| compound | space group | system | theory | remark | result | expt. |
|---|---|---|---|---|---|---|
| In4AlP3Sb2 | No. 119 | - | r2SCANh | - | calculated lowest direct band-gap energy E_dir 1.055 eV | - |
| niobium boride (NbB2) | No. 191 | on the lattice of WB2 | r2SCAN meta-GGA | - | density of states within about 0.2 eV of the Fermi energy 0.324 states/eV per atom; average band velocity magnitude at EF 9.018 10⁵ m/s; modulus of rigidity (Hill average) 227.9 GPa; E_VRH 565.2 GPa; C11 734.5 GPa; C12 136.9 GPa | unstrained NbB2 (P6/mmm): Young's modulus 630 GPa |
| niobium chromium nitride (Nb2Cr3N5) | No. 187 | - | vdW-DF3-opt1 | - | density of states within about 0.2 eV of the Fermi energy 0.683 states/eV per atom | - |
| Ti4Nb4W4CoCu3 | No. 215 | - | MACE-MPA-0 (machine-learned potential) | without LO-TO splitting | highest Γ-point phonon frequency 233 cm-1 | - |
| TaNb3Pt8 intermetallic | No. 71 | - | TM | doubtful: it includes the strain energy of another functional's geometry | formation energy from the elements -0.66 eV per atom | - |
| Pt2ZrS3Te3 | No. 156 | - | r2SCAN+rVV10 | - | crystal density 7.423 g/cc; avg. NN distance rNN 2.592 Å; a 3.793 Å; unit-cell parameter c 17.24 Å; average Pt-site bond length (6 nearest neighbors) 2.553 Å | - |
| C8H6N2O2Se4 | No. 2 | - | EV93 | - | hole effective mass (harmonic mean over directions) 0.540 m_e | - |
| LaMnPtGe2 | I-4m2 | -3% biaxial strain in the (001) plane | DFT (PBEsol) | - | density of states within about 0.4 eV of the Fermi energy 0.749 states/eV per atom; max. atomic spin moment ms 3.107 μ_B; strain energy per atom 18.13 meV per atom; half-trace of the in-plane stress tensor (compression negative) -4.907 GPa | - |
| RuCo2NiRh2Al6 | No. 25 | - | HSE06 hybrid DFT | - | formation energy from the elements -0.88 eV per atom | - |
| SrGeF | R-3m | - | HSEsol | - | calculated lowest direct band-gap energy E_dir 1.197 eV; hole effective mass (harmonic mean over directions) 0.982 m_e | - |
| AlNbCN | No. 12 | - | MACE-MPA-0 (machine-learned potential) | - | B0 246 GPa | - |
| ScSiO | R-3m | - | HSE06 hybrid DFT | - | average electron effective mass 0.78 m_e | - |
| ScMnAsO | No. 129 | spins parallel | HSE06 hybrid DFT | doubtful | net magnetic moment μ 0.67 μB/atom | - |
| palladium platinum bismuth oxide (PdPtBi2O8) | No. 10 | - | optPBE-vdW | doubtful: it includes the strain energy of another functional's geometry | formation energy from the elements -0.83 eV per atom | - |
| MgCd3 intermetallic | No. 59 | - | PET-MAD-S 1.6 (machine-learned potential) | - | formation energy from the elements -0.06 eV per atom | MgCd3 (P63/mmc): formation enthalpy -20.8 kJ/mol (298 K) |
| SbFeO3 | No. 161 | - | DFT (PBEsol) | not the ground state | calculated energy gap 0.00 eV | - |
| C8H6F4 | P-1 | - | r2SCAN+D4 | - | formation energy from the elements -0.56 eV per atom | - |
| MgNbOsAl intermetallic | No. 216 | - | DFT-LDA | doubtful: the gap is so narrow that the bands may be inverted | average electron effective mass 0.29 m_e | - |
| cobalt copper antimonide (CoCu2Sb8) | No. 2 | - | DFT (PBEsol) | - | crystal density 7.467 g/cc; avg. NN distance rNN 2.553 Å; a 5.356 Å; b 6.780 Å; unit-cell parameter c 7.370 Å; average Cu-site bond length (7 nearest neighbors) 2.819 Å | - |
| BiOF | No. 166 | - | PBEsol+D3 | - | mean atomic volume 15.3 A^3/atom | BiOF (P4/nmm): volume 14.57 Å³/atom (diffraction) |
| Au2GaAsSe4 | No. 82 | - | r2SCAN meta-GGA | - | average electron effective mass 0.28 m_e | - |
| Cr3Sn intermetallic | No. 223 | - | MACE-MPA-0 (machine-learned potential) | - | B0 166 GPa | - |
| Ga3AlN3P | No. 44 | Cm order with 42% unlike pairs | DFT (PBEsol) | - | calculated energy gap 0.00 eV | - |
| C2H6N10O2 | No. 2 | -2% biaxial strain in the (001) plane | r2SCAN+D4 | doubtful | hole effective mass (harmonic mean over directions) 3.910 m_e | - |
| Ag5SbO4S | No. 129 | - | SevenNet-l3i5 (machine-learned potential) | without LO-TO splitting | highest Γ-point phonon frequency 651 cm-1 | - |
| Mg2AsBiO6 | No. 146 | - | DFT (PBEsol) | - | static dielectric constant κ 18.1 | - |
| TiMoS2Te2 | No. 187 | +2.25% biaxial strain in the (0001) plane | DFT-LDA | doubtful: the smearing may have much effect on the result | density of states within about 0.2 eV of the Fermi energy 0.651 states/eV per atom; max. atomic spin moment ms 0.000 μ_B | - |
| NaSnCl3 | Pm | - | DFT-LDA | - | mean atomic volume 30.1 A^3/atom | - |
| mercury tin zinc telluride (HgSnZn2Te4) | No. 12 | - | r2SCAN meta-GGA | - | formation energy from the elements -0.21 eV per atom | - |
| LiNiC2O6 | No. 148 | - | HSE06 hybrid DFT | - | density of states within about 0.2 eV of the Fermi energy 0.104 states/eV per atom; DOS spin polarization near EF 100 %; max. atomic spin moment ms 1.560 μ_B | - |
| SnSb4Te7 | No. 164 | - | TPSSh | doubtful | calculated energy gap 0.48 eV | - |
| In3CdBi intermetallic | No. 11 | - | BEEF-vdW | doubtful | density of states within about 0.2 eV of the Fermi energy 0.471 states/eV per atom | - |